PET-OMAD-S (machine-learned potential) gives Nb4Ti3Mo2 (space group P-3m1, trigonal) (remark: without LO-TO splitting) a top optical phonon of 247 cm⁻¹. HSE06 predicts that rutile iridium(IV) oxide (remark: without LO-TO splitting) has a top optical phonon of 770 cm⁻¹. Experimentally, it has a highest zone-centre phonon of 752 cm⁻¹ (rutile, A1g, highest of Raman-active modes only, Raman scattering). r2SCAN gives BaSrSc4S4Se4 (space group C222, orthorhombic) (external pressure of 4 GPa) (remark: without LO-TO splitting) a top optical phonon of 406 cm⁻¹. PBEsol gives Sc2Te (space group P-3m1, trigonal) (remark: without LO-TO splitting) a top optical phonon of 247 cm⁻¹. PBEsol predicts that VNb2Mn3 (space group P4/mmm, tetragonal) (remark: without LO-TO splitting) has a top optical phonon of 337 cm⁻¹. PBEsol predicts that Sn2AsSe (space group R-3m) (on the lattice of Sn2AsTe) (remark: without LO-TO splitting) has a top optical phonon of 129 cm⁻¹. PET-MAD-S 1.6 (machine-learned potential) gives AgCuZnSiSe4 (space group I-4, tetragonal) ((100)-plane biaxial strain: -0.5%) (remark: without LO-TO splitting) a top optical phonon of 391 cm⁻¹. PET-MAD-S 1.6 (machine-learned potential) gives ordered Sb2S0.5Se2.5 (space group C2/m, monoclinic) (remark: without LO-TO splitting) a top optical phonon of 215 cm⁻¹. rigid-ion Morse (force field) predicts that Zn5NiO6 (space group C2/m, monoclinic) ([100]–[010] shear strain: +1.5%) (remark: without LO-TO splitting) has a top optical phonon of 724 cm⁻¹. PBEsol gives Pd3PtPb4 (space group Pm, monoclinic) (in the Pd3PtSn4 lattice) (remark: without LO-TO splitting) a top optical phonon of 184 cm⁻¹. PBEsol predicts that NaCl-type thallium monobromide (remark: without LO-TO splitting) has a top optical phonon of 59 cm⁻¹. Measurements on TlBr (CsCl type, Pm-3m) find a zone-centre TO phonon of 5.6 meV (4 K). PBEsol predicts that K2HSI (space group P21/m) (remark: without LO-TO splitting) has a top optical phonon of 2548 cm⁻¹. r2SCAN+D3(BJ) predicts that 3R-MoS2 (space group R3m) (+1% uniaxial strain along [1-100]) (remark: without LO-TO splitting) has a top optical phonon of 469 cm⁻¹. In experiments on unstrained MoS2 (P63/mmc), the highest zone-centre phonon is 470 cm⁻¹ (300 K, infrared reflectivity). PBEsol predicts that AlGeP (space group P3m1, trigonal) (remark: without LO-TO splitting) has a top optical phonon of 433 cm⁻¹. PET-OMat-S (machine-learned potential) predicts that Sr2BeAs2 (space group Cmc2_1, orthorhombic) (remark: without LO-TO splitting) has a top optical phonon of 507 cm⁻¹. PET-MAD-S 1.6 (machine-learned potential) predicts that RbBrF2 (space group R-3m, rhombohedral) (remark: without LO-TO splitting) has a top optical phonon of 479 cm⁻¹.